Calculated properties

DFT-HSE06 run on (10-10) hexagonal CoAl₆Ge₂ surface in P-62m, no. 189, 23.0 Å film finished: calculated E_g = 0.00 eV
HISS run on monoclinic NbSn₂Se₂S₄ in C2/m, no. 12 finished: calculated E_g = 0.00 eV
HSE12 run on (1 1 0) cubic MgRuNiAl surface in F-43m, no. 216, 16.8 Å film finished: calculated E_g = 0.00 eV
DFT-HSE06 run on tetragonal LaYPo₂ in P4/mmm, no. 123 finished: calculated E_g = 0.00 eV
MS0 run on orthorhombic perovskite cadmium metastannate finished: calculated E_g = 1.45 eV; vs expt.: band gap = 3.0 eV (powder)
DFT-HSE06 run on (0 1 0) monoclinic Sc₆SiSe₅ surface in C2/m, no. 12, 5.7 Å film finished: calculated E_g = 0.00 eV
DFT-PBEsol run on Hf3SiN in Cmcm, (110) surface, 9.6 Å film finished: calculated E_g = 0.00 eV
HSEsol+SOC run on (0 0 1) monoclinic PbAl₂TiO₆ surface in C2/c, no. 15, 8.3 Å film finished: calculated E_g = 3.54 eV
HSE06+D3 run on monoclinic bismuth disulfide in C2/m, no. 12 finished: calculated E_g = 1.78 eV; vs expt.: optical gap = 1.1 eV (at an unstated temperature, by UV-Vis-NIR spectroscopy)
DFT-HSE06 run on Ta₂WMn, (100)-oriented slab, about 9 Å thick ({110} on the underlying cubic axes), with Cu for the outermost Mn finished: calculated E_g = 0.00 eV
PBE0 run on tetragonal MgBePb₂As₄ in I-4, no. 82 finished: calculated E_g = 0.95 eV
DFT-HSE06 run on trigonal tin ditelluride in P-3m1, no. 164 finished: calculated E_g = 0.00 eV
HSE06+D3(BJ) run on In4Se5S3 in Cm finished: calculated E_g = 0.99 eV
DFT-HSE06 run on (1 1 0) orthorhombic HgGeSe surface in Pmn2₁, no. 31, 13.3 Å film finished: calculated E_g = 0.41 eV
TASK run on Na3Li3ZnNi2O6 in P31m finished: calculated E_g = 0.00 eV
DFT-HSE06 run on (0 1 0) monoclinic Cs₂TlSb surface in P2₁/m, no. 11, 7.1 Å film finished: calculated E_g = 0.75 eV
DFT-HSE06 run on (0 1 0) orthorhombic LaRu₂B₂ surface in Fddd, no. 70, 9.1 Å film finished: calculated E_g = 0.00 eV
DFT-HSE06 run on cubic Sc₆Sn₂O in Fm-3m, no. 225 finished: calculated E_g = 0.00 eV
rVV10 run on In2TeS in R3m, sheet, 1 layer finished: calculated E_g = 0.72 eV
BLYP run on marshite (copper iodide) finished: calculated E_g = 1.16 eV; vs expt.: band gap = 3.06 eV (sphalerite, 298 K)
DFT-r2SCAN run on (1 1 0) cubic Sc₂RhZn surface in Fm-3m, no. 225, 6.9 Å film finished: calculated E_g = 0.00 eV
HSE06+D3 run on CdI2-type silicon disulfide finished: calculated E_g = 2.26 eV
HSE06+D3 run on Y2CI2 in P-3m1, sheet, 3 layers finished: calculated E_g = 1.17 eV
DFT-r2SCAN run on Ti4CrAlC2 in P-6m2 finished: calculated E_g = 0.00 eV
DFT-r2SCAN run on (11-20) trigonal ordered Zr₀.₅Ti₀.₅As surface in P-3m1, no. 164, 5.5 Å film finished: calculated E_g = 0.00 eV
r²SCAN+SOC run on (11-20) rhombohedral BaSrPtGe surface in R3m, no. 160, 11.0 Å film finished: calculated E_g = 0.00 eV
DFT-HSE06 run on cubic Fr₂TeCl₆ in Fm-3m, no. 225 finished: calculated E_g = 3.60 eV
DFT-r2SCAN run on tetragonal MgHf₄In₅ in P4/mmm, no. 123 finished: calculated E_g = 0.00 eV
DFT-r2SCAN run on orthorhombic Sc₂Mn₃Zn₄ in Fmmm, no. 69 finished: calculated E_g = 0.00 eV
SCAN run on BaAs2P in C2/m finished: calculated E_g = 0.67 eV
DFT-HSE06 run on (1 0 0) tetragonal CaRuBN surface in P4/nmm, no. 129, 3.6 Å film finished: calculated E_g = 0.00 eV
GAM run on monoclinic AgAl₆ in C2/m, no. 12 finished: calculated E_g = 0.00 eV